crystal  symmetry  method  remark  result  experiment
iron trifluoride  No. 5  r2SCAN+U  -  highest magnetic moment on any atom 4.06 μB; μ_0M_s 0.00 T; ferromagnetic stabilization energy relative to the lowest competing magnetic order -123 meV per magnetic atom  FeF3 (Fd-3m): ordered moment = 3.32 μB (for Fe, by neutron scattering); FeF3 (R-3c): saturation magnetisation = 0.004 T (300 K)
Fe$_{12}$BP$_{5}$  No. 189  r2SCAN meta-GGA  -  highest magnetic moment on any atom 2.55 μB; μ_0M_s 1.35 T; absolute DOS spin polarization at E$_{F}$ 21 %; ferromagnetic stabilization energy relative to the lowest competing magnetic order 41 meV per magnetic atom  -
TlMg2OsO6  C2  PBE0  -  highest magnetic moment on any atom 1.36 μB; μ_0M_s 0.00 T; ferromagnetic stabilization energy relative to the lowest competing magnetic order -53 meV per magnetic atom  -
Ni7Ge  Fm-3m  r2SCAN meta-GGA  -  highest magnetic moment on any atom 0.88 μB; μ_0M_s 0.51 T; absolute DOS spin polarization at E$_{F}$ 68 %; ferromagnetic stabilization energy relative to the lowest competing magnetic order 33 meV per magnetic atom  -
NiP$_{2}$Se$_{7}$  No. 12  r2SCAN+rVV10  -  highest magnetic moment on any atom 1.32 μB; μ_0M_s 0.00 T; ferromagnetic stabilization energy relative to the lowest competing magnetic order -59 meV per magnetic atom  -
Ba2Sr2MnFeTaWO12  Cc  r2SCAN meta-GGA  -  highest magnetic moment on any atom 3.99 μB; μ_0M_s 0.00 T; ferromagnetic stabilization energy relative to the lowest competing magnetic order -95 meV per magnetic atom  -
Pd$_{6}$NiSe$_{4}$  No. 4  r2SCAN meta-GGA  the magnetic order is undecided  highest magnetic moment on any atom 0.63 μB; μ_0M_s 0.00 T; absolute DOS spin polarization at E$_{F}$ 0.00 %; ferromagnetic stabilization energy relative to the lowest competing magnetic order -1 meV per magnetic atom  -
CrScFeYN$_{4}$  No. 74  r2SCAN meta-GGA  the magnetic order is undecided  highest magnetic moment on any atom 3.76 μB; μ_0M_s 0.27 T; absolute DOS spin polarization at E$_{F}$ 99 %; ferromagnetic stabilization energy relative to the lowest competing magnetic order -107 meV per magnetic atom  -
Pd$_{9}$Ni$_{2}$MgTe$_{2}$  No. 6  r2SCAN meta-GGA  the magnetic order is undecided  highest magnetic moment on any atom 1.20 μB; μ_0M_s 0.15 T; absolute DOS spin polarization at E$_{F}$ 42 %; ferromagnetic stabilization energy relative to the lowest competing magnetic order 1 meV per magnetic atom  -
pyrochlore Mn$_{2}$Gd$_{2}$O$_{7}$  -  r2SCAN+U  -  highest magnetic moment on any atom 6.81 μB; μ_0M_s 1.86 T; ferromagnetic stabilization energy relative to the lowest competing magnetic order 7 meV per magnetic atom  -
Y$_{2}$Ge  No. 58  r2SCAN meta-GGA  the magnetic order is undecided  highest magnetic moment on any atom 0.28 μB; μ_0M_s 0.16 T; absolute DOS spin polarization at E$_{F}$ 56 %; ferromagnetic stabilization energy relative to the lowest competing magnetic order 2 meV per magnetic atom  -
Nb$_{2}$Zn$_{2}$Te$_{5}$  No. 1  r2SCAN+rVV10  -  highest magnetic moment on any atom 1.10 μB; μ_0M_s 0.00 T; absolute DOS spin polarization at E$_{F}$ 0.00 %; ferromagnetic stabilization energy relative to the lowest competing magnetic order -24 meV per magnetic atom  -
iron(IV) fluoride  No. 18  r2SCAN meta-GGA  -  highest magnetic moment on any atom 2.99 μB; μ_0M_s 0.00 T; ferromagnetic stabilization energy relative to the lowest competing magnetic order -12 meV per magnetic atom  -
TiY$_{4}$Sb$_{5}$  No. 87  r2SCAN+rVV10  -  highest magnetic moment on any atom 0.84 μB; μ_0M_s 0.00 T; absolute DOS spin polarization at E$_{F}$ 0.00 %; ferromagnetic stabilization energy relative to the lowest competing magnetic order -18 meV per magnetic atom  -
ScCrF6  Fm-3m  r2SCAN+U  -  highest magnetic moment on any atom 2.40 μB; μ_0M_s 0.00 T; ferromagnetic stabilization energy relative to the lowest competing magnetic order -2 meV per magnetic atom  -
Nb2SiO5  P-1  r2SCAN meta-GGA  -  highest magnetic moment on any atom 0.37 μB; μ_0M_s 0.06 T  -
Fe3TiO6  C2/m  r2SCAN+U  -  highest magnetic moment on any atom 3.92 μB; μ_0M_s 0.00 T; ferromagnetic stabilization energy relative to the lowest competing magnetic order -11 meV per magnetic atom  -
Ni$_{15}$Co$_{8}$B$_{6}$  No. 225  r2SCAN meta-GGA  -  highest magnetic moment on any atom 1.32 μB; μ_0M_s 0.69 T; absolute DOS spin polarization at E$_{F}$ 45 %; ferromagnetic stabilization energy relative to the lowest competing magnetic order 68 meV per magnetic atom  -
Ga$_{2}$Fe$_{6}$B  No. 58  revTPSS  -  highest magnetic moment on any atom 1.93 μB; μ_0M_s 1.38 T; absolute DOS spin polarization at E$_{F}$ 42 %; ferromagnetic stabilization energy relative to the lowest competing magnetic order 47 meV per magnetic atom  -
Ta$_{2}$AgYTe$_{6}$  No. 2  r2SCAN+rVV10  the magnetic order is undecided  highest magnetic moment on any atom 0.21 μB; μ_0M_s 0.00 T; absolute DOS spin polarization at E$_{F}$ 0.00 %; ferromagnetic stabilization energy relative to the lowest competing magnetic order -1 meV per magnetic atom  -
FeZrO4  P21/c  r2SCAN+U  -  highest magnetic moment on any atom 3.25 μB; μ_0M_s 0.00 T; ferromagnetic stabilization energy relative to the lowest competing magnetic order -49 meV per magnetic atom  -
Ti$_{2}$CdS$_{4}$  No. 227  r2SCAN meta-GGA  -  highest magnetic moment on any atom 0.79 μB; μ_0M_s 0.16 T; absolute DOS spin polarization at E$_{F}$ 100 %; ferromagnetic stabilization energy relative to the lowest competing magnetic order 21 meV per magnetic atom  -
SnCoF$_{7}$  No. 2  r2SCAN+U+rVV10  -  highest magnetic moment on any atom 3.11 μB; μ_0M_s 0.00 T; ferromagnetic stabilization energy relative to the lowest competing magnetic order -92 meV per magnetic atom  -
Ba6Si  P21/m  r2SCAN meta-GGA  the magnetic order is undecided  highest magnetic moment on any atom 0.16 μB; μ_0M_s 0.01 T; absolute DOS spin polarization at E$_{F}$ 7 %  -